DFT results

[DD-PBE0] YInO3 in Pnma, Sb substituting for In, 1 in 8: calculated largest Eg near the Fermi energy = 3.191 eV, calculated HOMO-LUMO energy gap ΔEHL = 3.191 eV [experiment: undoped YInO3 (P63cm): band gap 3.8 eV (powder, diffuse reflectance edge)]
[LDA] orthorhombic ordered AuAl₀.₅Ga₀.₅S₂ in I222, no. 23: calculated band gap = 1.07 eV
[r²SCAN] Mg3ZnIn in C2/m, (100) surface, 10.0 Å film: N(E) within ~0.2 eV of EF = 0.341 states/eV per atom
[HSE06] rhombohedral BaPdZn₂ in R3m, no. 160, Hg_Zn defect (site 2 of 2), 1 in 16: N(E) within ~0.4 eV of EF = 0.438 states/eV per atom
[GGA-PBEsol] tetragonal ordered Mg₃In₀.₅Al₀.₅ in P4/mmm, no. 123: N(E) within ~0.4 eV of EF = 0.416 states/eV per atom
[r²SCAN] tetragonal WCoPt₂ in I4/mmm, no. 139: N(E) within ~0.2 eV of EF = 1.048 states/eV per atom, average Fermi velocity = 2.712 10⁵ m/s, spin polarisation near the Fermi level = -43.67 %, maximum site-projected spin moment = 1.676 μ_B
[mBJ] tetragonal FrCs₂NbO₄ in I4̄2m, no. 121: CBM effective mass = 0.57 m0
[GGA-PBEsol] orthorhombic ordered InP₀.₂As₀.₄Sb₀.₄(1 0 0) surface in Imm2, no. 44, 4.4 Å film: calculated band gap = 1.37 eV